Simulation summary

Calculations on TaSi5Ge6 (P-4m2, #115) (at p = 4 GPa) with GFN1-xTB (tight binding) yield an atomic volume of 21.8 Å³ per atom. Calculations on BaMn2SnO6 (barium manganese tin oxide) (P4/mmm, #123) (at p = 6 GPa) with GGA-PBEsol yield a magnetic moment per atom of 0.59 μB per atom. Calculations on Pb2TiRuO6 (P4/mmm) with GGA-PBEsol yield a volumetric mass density of 9.107 g/cc, an average nearest-neighbor distance of 2.107 Å, a length of lattice vector a of 3.900 Å, a unit cell dimension c of 7.904 Å and a ⟨d_NN⟩ (Pb site, 12-fold coordination) of 2.770 Å. With PET-OMat-S (machine-learned potential), we obtain for SnNiP2O8 (C2/m, #12) a lowest optical phonon frequency at Γ (imaginary shown as negative) of 123.8 cm^-1. Calculations on Ba2ZrTiO6 (barium zirconium titanium oxide) (P4mm, #99) (+1.5% (110) biaxial strain) with GGA-PBE yield a calculated band-gap energy of 1.75 eV. As measured, unstrained Ba2ZrTiO6 (alloy, Pm-3m) has a band gap of 3.3 eV (diffuse reflectance). Calculations on Al2O3 (aluminum oxide) (R3m, #160) with GGA-PBE yield a length of lattice vector a of 3.035 Å, a unit cell dimension c of 17.50 Å, a volumetric mass density of 3.639 g/cc, an average nearest-neighbor distance of 1.883 Å, a minimum distance from Al to its nearest neighbors of 1.752 Å and a distance from aluminum to the furthest atom in its first coordination sphere of 2.006 Å. As measured, Al2O3 (phase not stated) has a density of 4 g/cm³ (fibre). With PET-OMat-S (machine-learned potential), we obtain for intermetallic CoCuAl2 (Fm-3m, #225) (remark: without LO-TO splitting) a highest optical phonon frequency at Γ of 312 cm^-1. Calculations on half-Heusler BiPtY with GGA-PBEsol yield a G_Hill of 45.56 GPa, a VRH Young's modulus of 118.5 GPa, a single-crystal elastic constant C11 of 159.4 GPa, a single-crystal elastic constant C12 of 68.68 GPa, a single-crystal elastic constant C44 of 45.67 GPa and a ν_VRH of 0.300. With MACE-MPA-0 (machine-learned potential), we obtain for HfRuTiN3 (hafnium ruthenium titanium nitride) (P3m1, #156) a single-crystal elastic constant C44 of 50.89 GPa, a ν_VRH of 0.334, a v_L (polycrystal) of 4.900 km/s, an isotropic aggregate V_S of 2.446 km/s and a Θ_D (elastic) of 374.0 K. Calculations on CsCl-type PdMn ((001) in-plane biaxial strain of +1.5%, no out-of-plane cell relaxation) with GGA-PBEsol (remark: doubtful: the cells may differ in a second way, such as a distortion that only some of them made, so their differences needn't come from the stated change) yield a highest spin moment of any atom of 3.831 μ_B. Experimentally, unstrained PdMn (P4/mmm) has an ordered moment of 4.4 μB (for Mn, neutron diffraction). Calculations on dhcp Al with rev-vdW-DF2 yield a N(E) within ~0.2 eV of E_F of 0.407 states/eV per atom and a ⟨v_F⟩ of 13.04 10⁵ m/s. Calculations on AuF (gold fluoride) (I4/mmm, #139) with r2SCAN+D3(BJ) (remark: doubtful) yield a N(E) within ~0.2 eV of E_F of 0.987 states/eV per atom. With PET-OMat-S (machine-learned potential), we obtain for monoclinic ZrO2 (P21/c) a K_0 of 191 GPa. When ZrO2 (P21/c) is measured, the bulk modulus is 187 GPa (single crystal, average of single-crystal elastic constants from Brillouin scattering). With GGA-PBEsol, we obtain for K2AgFeF6 (potassium silver iron fluoride) (Fm-3m, #225) (lattice fixed to that of K2AgTlF6) an average nearest-neighbor distance of 2.272 Å and a ⟨d_NN⟩ (Fe site, 6-fold coordination) of 1.981 Å. Calculations on ordered Hf0.75Zr0.25S2 (P-4m2, #115) with MACE-MPA-0 (machine-learned potential) yield a formation energy of -1.30 eV per atom. Calculations on CdAl2SnO6 (P-3m1) with PBE0 yield a calculated band-gap energy of 1.13 eV. Calculations on Al3Ta3N8 (aluminum tantalum nitride) (Pm, #6) with GGA-PBEsol yield a calculated minimum direct band gap of 2.400 eV. Calculations on cubic ZrBaO3 (Pm-3m, #221) (+1.2% (110) biaxial strain) with GGA-PBEsol yield a calculated minimum direct band gap of 3.155 eV. When unstrained ZrBaO3 (cubic perovskite, Pm-3m) is measured, the smallest direct gap is 4.89 eV (UV-visible transmittance). Calculations on FePdCo2 (I4/mmm) with WC yield a magnetic moment per atom of 1.62 μB per atom. With MACE-MPA-0+D3(BJ) (machine-learned potential), we obtain for AlBiO3 (R-3) (+1.2% biaxial strain in the (0001) plane) a lowest optical phonon frequency at Γ (imaginary shown as negative) of 105.4 cm^-1. With r²SCAN, we obtain for Co4HfZrNi4 (Cmmm) a magnetic moment per atom of 0.72 μB per atom. Calculations on Zn2Pb2S3Te (P3m1, #156) with GGA-PBE yield a reciprocal of the direction-averaged inverse hole effective mass of 0.641 m₀. Calculations on ordered CdSe0.5Te0.5 (P3m1, #156) with Stillinger-Weber (force field) yield an atomic volume of 30.7 Å³ per atom. With r²SCAN, we obtain for Sn2RbAsBr2 (P-6m2, #187) a formation energy of -0.82 eV per atom. With vdW-DF, we obtain for CsCl-type FeSi an atomic volume of 11.0 Å³ per atom. Calculations on ZnI2O6 (P2_1, #4) (-0.75% (001) biaxial strain) with PBE0@PBE yield a calculated band-gap energy of 5.48 eV. Experiment gives unstrained ZnI2O6 (P21) a band gap of 3.9 eV (powder, optical absorption edge). With GGA-PBE, we obtain for intermetallic LaCoGa4 (Pmma, #51) an atomic volume of 18.3 Å³ per atom. With GGA-PBEsol, we obtain for MgZnW2O8 (magnesium zinc tungsten oxide) (P2, #3) a calculated band-gap energy of 2.93 eV. With GGA-PBE, we obtain for LaAlSi (I41md) (+1% biaxial strain in the (001) plane) an atomic volume of 23.2 Å³ per atom. Calculations on AgLiCaS2 (silver lithium calcium sulfide) (I-4m2, #119) with GGA-PBEsol yield a lowest optical phonon frequency at Γ (imaginary shown as negative) of -93.74 cm^-1. Calculations on ordered Ge0.5Si0.5S2 (I-4, #82) (under uniaxial strain of +1.2% in the [110] direction) with GGA-PBE yield an atomic volume of 24.5 Å³ per atom. Calculations on PdNiGeSi (Pm, #6) (-2% (100) biaxial strain) with MACE-MPA-0 (machine-learned potential) yield an atomic volume of 14.0 Å³ per atom.